{"compound": "Cd3Hg3Se8Zn2", "space_group": "#35", "method": "HISS+SOC", "calculated maximum gap around the Fermi energy [eV]": 1.180, "calculated energy of the lowest unoccupied state relative to the highest occupied state [eV]": 1.180}
{"compound": "AlGaInP3", "space_group": "#4", "system": "neutral P on the Ga site, 24-atom supercell", "method": "hybrid DFT (HSE06)", "calculated maximum gap around the Fermi energy [eV]": 0.453, "calculated energy of the lowest unoccupied state relative to the highest occupied state [eV]": 0.253}
{"compound": "GaN4ScY2", "space_group": "#12", "system": "neutral Ga on the Y site, 32-atom supercell", "method": "DD-r²SCANH", "calculated maximum gap around the Fermi energy [eV]": 2.149, "calculated energy of the lowest unoccupied state relative to the highest occupied state [eV]": 2.149}
{"compound": "Al3As2InP2", "space_group": "#156", "method": "evGW@r²SCAN", "calculated maximum gap around the Fermi energy [eV]": 2.252, "calculated energy of the lowest unoccupied state relative to the highest occupied state [eV]": 2.252}
{"compound": "LiHSe", "space_group": "Cc", "method": "MS-PBEl", "calculated maximum gap around the Fermi energy [eV]": 3.392, "calculated energy of the lowest unoccupied state relative to the highest occupied state [eV]": 3.392}
{"compound": "Cd4MnS4Se", "space_group": "#82", "system": "P substitutional on S, 25% P substitution", "method": "DD-r²SCANH", "calculated maximum gap around the Fermi energy [eV]": 0.667, "net spin magnetisation per cell [μB]": 4, "max. atomic spin moment ms [μB]": 4.143}
{"compound": "Pb3S2Te", "space_group": "#2", "method": "hybrid DFT (HSE06)", "calculated maximum gap around the Fermi energy [eV]": 1.012, "calculated energy of the lowest unoccupied state relative to the highest occupied state [eV]": 1.012}
{"compound": "ClH3K4", "space_group": "#65", "system": "neutral vacant K site (next to 1 Cl and 5 H), 48-atom supercell", "method": "hybrid DFT (HSE06)", "remark": "doubtful: the run may have ended in a false, metastable or unconverged electronic or spin state", "calculated maximum gap around the Fermi energy [eV]": 4.608, "calculated energy of the lowest unoccupied state relative to the highest occupied state [eV]": 0.000, "max. atomic spin moment ms [μB]": 0.183}
{"compound": "Cr3FeMn2O8", "space_group": "#166", "system": "neutral vacant O site (next to 3 Cr and 1 Mn), 28-atom supercell", "method": "hybrid DFT (HSE06)", "remark": "doubtful", "calculated maximum gap around the Fermi energy [eV]": 1.419}
{"compound": "InGa2Al4P7", "space_group": "Imm2", "method": "HSEsol", "calculated maximum gap around the Fermi energy [eV]": 2.037, "calculated energy of the lowest unoccupied state relative to the highest occupied state [eV]": 2.037}
{"compound": "K3CuC4N4", "space_group": "R3c", "method": "r²SCAN50", "calculated maximum gap around the Fermi energy [eV]": 8.710, "calculated energy of the lowest unoccupied state relative to the highest occupied state [eV]": 8.710}
{"compound": "BrCsGeI2", "space_group": "#1", "system": "neutral vacant Ge site, 30-atom supercell", "method": "N12", "calculated maximum gap around the Fermi energy [eV]": 1.051, "calculated energy of the lowest unoccupied state relative to the highest occupied state [eV]": 0.000}
{"compound": "MoS3SeW", "space_group": "#44", "system": "neutral vacant S site (site 3 of 3), 24-atom supercell", "method": "HSE06+D3(BJ)", "calculated maximum gap around the Fermi energy [eV]": 0.431, "calculated energy of the lowest unoccupied state relative to the highest occupied state [eV]": 0.431}
{"compound": "S3Sb2Sc2Se3", "space_group": "#160", "system": "N substitutional on S (site 1 of 3), on 1 of 12 sublattice sites", "method": "v2-sregTM", "calculated maximum gap around the Fermi energy [eV]": 1.250, "calculated energy of the lowest unoccupied state relative to the highest occupied state [eV]": 0.000}
{"compound": "AsGaInP", "space_group": "#115", "system": "Se substitutional on P (next to 4 In), on 1 of 8 sublattice sites", "method": "DFT (PBEsol)", "calculated maximum gap around the Fermi energy [eV]": 0.238, "calculated energy of the lowest unoccupied state relative to the highest occupied state [eV]": 0.000}
{"compound": "full-Heusler AuBa2Sb", "system": "neutral vacant Sb site, 32-atom supercell", "method": "CAM-B3LYP", "remark": "doubtful", "calculated maximum gap around the Fermi energy [eV]": 1.853, "calculated energy of the lowest unoccupied state relative to the highest occupied state [eV]": 1.853, "net spin magnetisation per cell [μB]": 1}
{"compound": "ordered CdS0.6Se0.4", "space_group": "#5", "system": "neutral vacant Cd site (site 3 of 3), 30-atom supercell", "method": "hybrid DFT (HSE06)", "remark": "doubtful: the moment doesn't fit the electron count, so bands are partly filled on this k-mesh", "calculated maximum gap around the Fermi energy [eV]": 1.509, "calculated energy of the lowest unoccupied state relative to the highest occupied state [eV]": 0.000, "net spin magnetisation per cell [μB]": 1.751, "max. atomic spin moment ms [μB]": 0.490}
{"compound": "ordered In0.6Ga0.4N", "space_group": "#44", "system": "neutral vacant In site (site 1 of 2), 30-atom supercell", "method": "HISS", "calculated maximum gap around the Fermi energy [eV]": 2.054, "calculated energy of the lowest unoccupied state relative to the highest occupied state [eV]": 2.054, "net spin magnetisation per cell [μB]": 3, "max. atomic spin moment ms [μB]": 0.757}
{"compound": "AlAs2In2P", "space_group": "#156", "system": "neutral vacant P site (next to 3 Al and 1 In), 48-atom supercell", "method": "PBE0", "remark": "doubtful", "calculated maximum gap around the Fermi energy [eV]": 0.275, "calculated energy of the lowest unoccupied state relative to the highest occupied state [eV]": 0.000, "net spin magnetisation per cell [μB]": 0.500, "max. atomic spin moment ms [μB]": 0.052}
{"compound": "AgAlSiTe4", "space_group": "#82", "system": "neutral vacant Si site, 35-atom supercell", "method": "r²SCAN+rVV10", "calculated maximum gap around the Fermi energy [eV]": 1.218, "calculated energy of the lowest unoccupied state relative to the highest occupied state [eV]": 1.218}
{"compound": "In2Se5", "space_group": "#1", "system": "S substitutional on Se (site 4 of 5), on 1 of 20 sublattice sites", "method": "DSH+SOC", "calculated maximum gap around the Fermi energy [eV]": 2.063, "calculated energy of the lowest unoccupied state relative to the highest occupied state [eV]": 2.063}
{"compound": "CrH6Sc2", "space_group": "#225", "method": "hybrid DFT (HSE06)", "calculated maximum gap around the Fermi energy [eV]": 1.446, "calculated energy of the lowest unoccupied state relative to the highest occupied state [eV]": 1.446}
{"compound": "AgCsSe4", "space_group": "#19", "system": "neutral vacant Se site (next to 1 Ag and 1 Se), 24-atom supercell", "method": "DD-RSH-CAM", "calculated maximum gap around the Fermi energy [eV]": 2.171, "calculated energy of the lowest unoccupied state relative to the highest occupied state [eV]": 2.171, "measured": "undoped AgCsSe4 (P212121): band gap = 1.63 eV (optical diffuse reflectance)"}
{"compound": "MgZn7S7Te", "space_group": "P1", "method": "r²SCAN+SOC", "calculated maximum gap around the Fermi energy [eV]": 1.521, "calculated energy of the lowest unoccupied state relative to the highest occupied state [eV]": 1.521}
{"compound": "Ca2MnO6Sb", "space_group": "#11", "method": "HSE12s", "remark": "not the ground state", "calculated maximum gap around the Fermi energy [eV]": 2.828, "calculated energy of the lowest unoccupied state relative to the highest occupied state [eV]": 2.828, "max. atomic spin moment ms [μB]": 3.580}
{"compound": "CdCl6Cs2Sr", "space_group": "#225", "method": "hybrid DFT (HSE06)", "calculated maximum gap around the Fermi energy [eV]": 5.662, "calculated energy of the lowest unoccupied state relative to the highest occupied state [eV]": 5.662}
{"compound": "InSe3Y", "space_group": "#156", "method": "GW (G0W0 from r²SCAN)", "calculated maximum gap around the Fermi energy [eV]": 1.505, "calculated energy of the lowest unoccupied state relative to the highest occupied state [eV]": 1.505}
{"compound": "CCdFKO3", "space_group": "#188", "method": "hybrid DFT (HSE06)", "calculated maximum gap around the Fermi energy [eV]": 4.924, "calculated energy of the lowest unoccupied state relative to the highest occupied state [eV]": 4.924, "measured": "CCdFKO3 (P-6m2): optical gap = 5.11 eV (powder, diffuse reflectance)"}
{"compound": "FH2ORb", "space_group": "#62", "method": "vdW-DF3-opt1", "calculated maximum gap around the Fermi energy [eV]": 5.449, "calculated energy of the lowest unoccupied state relative to the highest occupied state [eV]": 5.449}
{"compound": "Pb7Se3SnTe5", "space_group": "#1", "system": "Na substitutional on Pb (site 2 of 7), on 1 of 14 sublattice sites", "method": "rev-vdW-DF2", "calculated maximum gap around the Fermi energy [eV]": 0.272, "calculated energy of the lowest unoccupied state relative to the highest occupied state [eV]": 0.000}
{"compound": "H4K4Mo5O23Se2", "space_group": "#5", "method": "DD-PBE0", "calculated maximum gap around the Fermi energy [eV]": 5.517, "calculated energy of the lowest unoccupied state relative to the highest occupied state [eV]": 5.517}
{"compound": "stannite copper zinc silicon sulfide", "space_group": "#121", "system": "Sb substitutional on S, on 1 of 16 sublattice sites", "method": "DFT (PBEsol)", "remark": "doubtful", "calculated maximum gap around the Fermi energy [eV]": 0.393, "measured": "undoped Cu2ZnSiS4 (β): optical gap = 3.2 eV (powder, approximate, edge from α/β mixture, diffuse reflectance)"}